Calculated properties

RP-phase Ca3Hf2O7, (001) film at 0% biaxial strain, space group Cmc21, the ideal Ruddlesden-Popper cell's axes a ≤ b by LDA (remark: not checked against measurements) => length of lattice vector a 3.966 angstrom, lattice parameter b 3.966 angstrom, lattice parameter c 19.483 angstrom, volume per formula unit 153.20 Å3, average cation–anion–cation bond angle between linked octahedra 146.2 degrees
In-substituted Al0.75Sc0.25N in the layered hexagonal phase, kept flat, with In at 12.5% cation-site occupancy, σ = 0, single SQS configuration, Al30Sc12In6N48 by LDA (remark: not checked against measurements) => unit-cell dimension a 3.427 angstrom, lattice constant c 4.305 angstrom
B33 HfNi [Cmcm], axes a < c < b by PBEsol => length of lattice vector a 3.214 angstrom, lattice parameter b 9.719 angstrom, lattice parameter c 4.027 angstrom [measured: a = 3.22, b = 9.82, c = 4.12 Å (cell quoted from ICSD entry 638689, on the paper's own axes)]
Pd5AlI2 [I4/mmm] by r2SCAN (remark: without dispersion, so weakly bound layers or chains may lie too far apart) => length of lattice vector a 4.072 angstrom, lattice parameter c 20.483 angstrom [measured: a = 4.052, c = 19.559 Å (diffraction)]
wurtzite ZnO with Na on 4.17% of the cation sites and Sc on 4.17% of the cation sites, stress-free, one quasi-random Zn44Na2Sc2O48 cell by r2SCAN (remark: not checked against measurements) => unit-cell dimension a 3.261 angstrom, lattice constant c 5.216 angstrom
Nb5Ge3 [I4/mcm] by r2SCAN => length of lattice vector a 10.189 angstrom, lattice parameter c 5.136 angstrom [measured: a = 10.146, c = 5.136 Å (W5Si3 type)]
zinc blende Al0.67Sc0.33N with Ti on 18.8% of the cation sites and compensating vacancies on 6.25% of the cation sites, stress-free, one quasi-random Al20Sc16Ti9N48 cell by PBEsol (remark: not checked against measurements) => unit-cell dimension a 4.566 angstrom
lanthanum- and aluminum-doped Pca2_1 Hf0.5Zr0.5O2 with the two dopants on 3.12% and 3.12% of the cation sites respectively and 1.56% of the O sites vacant for charge compensation, σ = 0, single SQS configuration, Hf15Zr15LaAlO63 by PBEsol (remark: not checked against measurements) => unit-cell dimension a 5.241 angstrom, lattice constant b 5.024 angstrom, lattice constant c 5.075 angstrom
rutile TiO2 supercell (8 formula units) with 1 Zr substituting for Ti, pseudomorphic (101) film on IrO2, P-1 phase, ideal rutile frame by r2SCAN+rVV10 (remark: not checked against measurements; for one orientation of the dopants) => length of lattice vector a 4.648 angstrom, lattice parameter b 4.474 angstrom, lattice parameter c 3.005 angstrom, volume per formula unit 31.24 Å3, largest absolute difference between a cell angle and 90° 1.3 degrees
zincblende AlN containing substitutional Mg (8.33 at.%, cation basis) and O (8.33 at.%, anion basis), σ = 0, single SQS configuration, Al44Mg4N44O4 by LDA (remark: not checked against measurements) => unit-cell dimension a 4.359 angstrom
Al,W-codoped polar orthorhombic Hf0.5Zr0.5O2 (Pca2₁) with 6.25% Al and 3.12% W on the cation sites, σ = 0, single SQS configuration, Zr15Hf14Al2WO64 by PBEsol (remark: not checked against measurements) => unit-cell dimension a 5.248 angstrom, lattice constant b 5.001 angstrom, lattice constant c 5.037 angstrom
rock salt-type AlN:Ca,V (16.7% Ca, 8.33% V, relative to all cations), σ = 0, single SQS configuration, Al36Ca8V4N48 by r2SCAN (remark: not checked against measurements) => unit-cell dimension a 4.233 angstrom